Benchmark for trigonal B2O3

Cohesive energy. Calculations give 6.74 eV/atom with DFT-PBE. Measurements give 6.4718 eV per atom (hexagonal, 0 K).

Volume. Calculations give 9.98 Å³/atom with DFT-PBE. Experiment gives 9.05 Å³/atom (diffraction).